Simulation summary

Compound, Space group, System, Theory, Remark, Result, expt.
MgMn6Sn6, "P6/mmm, No. 191", -, DFT-LDA, -, "near-Fermi-level density of states (DOS, window half-width ≈ 0.4 eV) 0.671 states/eV per atom; spin polarisation near the Fermi level -22.75 %; highest spin moment of any atom 2.193 μ_B", "ordered moment 2.32 μB (powder, for Mn, 2 K, neutron diffraction)"
ScGaGeSiO7, P1, -, DFT (PBEsol), -, computed E_g^dir 3.874 eV, -
WMo2N3, "P6_3/mmc, No. 194", -, DFT (PBEsol), -, "near-Fermi-level density of states (DOS, window half-width ≈ 0.4 eV) 0.453 states/eV per atom; energy relative to the ordered P-6m2 structure -2.357 meV/atom", -
PbHgSe2, P-6m2, -, r2SCAN meta-GGA, -, "near-Fermi-level density of states (DOS, window half-width ≈ 0.2 eV) 0.133 states/eV per atom", -
beta-SnS, "Cmcm, No. 63", uniaxial strain ∥ [001]: -1.2%, rev-vdW-DF2, -, atomic volume 24.0 Å^3/atom, unstrained SnS (Pnma): volume 24.31 Å³/atom (diffraction)
Ge2Al2Te5, "P-3m1, No. 164", under 4 GPa pressure, DFT-LDA, -, atomic volume 23.7 Å^3/atom, -
CsICl2, R-3m, +1.5% shear strain between [0001] and [1-100], DFT (PBEsol), without LO-TO splitting, maximum zone-center phonon frequency (no LO-TO splitting) 264 cm⁻¹, -
KLaRu2O6, "P4/mmm, No. 123", shear strain of +4.5% between the [100] and [001] directions, DFT (PBE), doubtful, magnetic moment 0.10 μB/atom, -
CdZnSSe, "Pmm2, No. 25", uniaxial strain ∥ [001]: -0.8%, DFT (PBE), doubtful, static dielectric constant κ 10.8, -
YIn2GaO6, "R3, No. 146", -, PET-MAD-S 1.6 (machine-learned potential), -, shear modulus (VRH average) 67.38 GPa; E_Hill 178.2 GPa; elastic modulus C11 295.0 GPa; elastic modulus C12 155.2 GPa; elastic modulus C13 104.8 GPa; elastic modulus C33 218.2 GPa, -
W3MoS2Te6, "Pm, No. 6", -, rev-vdW-DF2, -, "near-Fermi-level density of states (DOS, window half-width ≈ 0.4 eV) 0.312 states/eV per atom", -
NbN, Fm-3m, -, DFT (PBEsol), -, elastic modulus C44 79.80 GPa; Poisson's ratio (Voigt–Reuss–Hill average) 0.321; longitudinal sound velocity v_l (polycrystalline) 7.830 km s⁻¹; shear sound speed (polycrystalline) 4.022 km s⁻¹; Debye temperature from elastic constants 612.8 K, "C44 117 GPa (295 K, neutron scattering), Poisson's ratio 0.26 (sound velocity), Debye temperature 363 K (calorimetric, heat capacity); NbN (hexagonal epsilon-NbN, P63/mmc): longitudinal speed of sound 8.77 km/s (ceramic, 300 K, ultrasonic interferometry), transverse speed of sound 4.91 km/s (ceramic, 300 K, ultrasonic interferometry)"
FeCoNi, "P3m1, No. 156", +0.5% biaxial strain parallel to (0001), DFT (PBE), -, magnetic moment 1.60 μB/atom, "unstrained Fe0.333Co0.333Ni0.333 (alloy, Fm-3m): saturation moment per atom 1.702 μB (5 K, SQUID magnetometry)"
Sr2SnTiO6, "I4/m, No. 87", -1% biaxial strain parallel to (100), DFT (PBEsol), -, lattice constant c 7.949 Å; crystal density 5.879 g/cc; nearest-neighbor distance averaged over all atoms 2.080 Å; minimum distance from Ti to its nearest neighbors 1.938 Å; longest Ti bond length in the first coordination shell 1.954 Å; strain perpendicular to the (100) plane 0.755 %, -
ordered Hf0.6Zr0.4S2, "P-3m1, No. 164", shear strain of +4.5% between the [1-100] and [11-20] directions, PBE+D3(BJ), -, nearest-neighbor distance averaged over all atoms 2.529 Å; minimum distance from S to its nearest neighbors 2.526 Å; longest S bond length in the first coordination shell 2.569 Å, -
W, "Im-3m, No. 229", -, r2SCAN meta-GGA, -, B_0 330 GPa, bulk modulus 311 GPa (bcc)
NbWSe3Te, P3m1, +1% biaxial strain in the (0001) plane, rev-vdW-DF2, -, atomic volume 22.7 Å^3/atom, -
SnCl4, P2/c, -, DFT-LDA, doubtful, directional harmonic mean hole mass ⟨1/m_h*⟩⁻¹ 1.090 m0, -
ScCuCo2S4, "P4/mmm, No. 123", -, SevenNet-0 (machine-learned potential), doubtful: it relaxed to a cell whose proportions differ from the given one's by over 8%, heat of formation -0.45 eV/atom, -
WS2, -, "free-standing 2D crystal, ε_biax = +2% in plane", rSCAN, without LO-TO splitting, maximum zone-center phonon frequency (no LO-TO splitting) 429 cm⁻¹, -
Hg2BrI, I4mm, +1% biaxial strain in the (110) plane, DFT-LDA, -, computed bandgap 1.01 eV, -
PtSn4, "Ccce, No. 68", -3.6% biaxial strain parallel to (001), r2SCAN meta-GGA, -, longest Sn bond length in the first coordination shell 2.983 Å; strain perpendicular to the (001) plane 2.421 %, -
CaTaTe3, "P6_3/mmc, No. 194", lattice fixed to that of SrTaTe3, DFT (PBEsol), -, nearest-neighbor distance averaged over all atoms 2.966 Å; average Ca-site bond length (12 nearest neighbors) 3.713 Å, -
YSc2In3N6, "C2/m, No. 12", -, HSE06 hybrid DFT, -, computed bandgap 1.25 eV, -
NiO, "P4_2/mmc, No. 131", uniaxial strain ∥ [100]: +2%, rigid-ion Morse (force field), -, strain energy E_s 3.744 meV/atom; longitudinal stress in uniaxial tension (+) or compression (−) 4.988 GPa, -
ScGaAl2N4, "P3m1, No. 156", -, DFT (PBE), -, m_e* 0.90 m0, -
rock-salt MgS, "Fm-3m, No. 225", -1.5% biaxial strain parallel to (001), DFT (PBE), -, strain energy E_s 4.204 meV/atom; mean in-plane stress σ_∥ (positive = tensile) -2.605 GPa, -
InS, "C2/m, No. 12", "+1% biaxial strain parallel to (001), zero out-of-plane strain", r2SCAN0, -, computed bandgap 2.26 eV, "unstrained InS (orthorhombic, Pnnm): band gap 1.9 eV"
TiSi, "Cmmm, No. 65", -, r2SCAN meta-GGA, -, "near-Fermi-level density of states (DOS, window half-width ≈ 0.2 eV) 0.497 states/eV per atom", -
NdAuSn, "P6_3mc, No. 186", -, DFT (PBE), -, "near-Fermi-level density of states (DOS, window half-width ≈ 0.2 eV) 3.330 states/eV per atom; spin polarisation near the Fermi level 85.46 %; highest spin moment of any atom 3.576 μ_B", -
HfWO5, I4mm, -, MACE-MPA-0 (machine-learned potential), -, atomic volume 20.0 Å^3/atom, -
W4S3Se4Te, "Cm, No. 8", "ε = +1.6% along [010], all other strain components zero", PET-OMAD-S+D3(BJ) (machine-learned potential), -, strain energy E_s 3.053 meV/atom; longitudinal stress in uniaxial tension (+) or compression (−) 3.288 GPa, -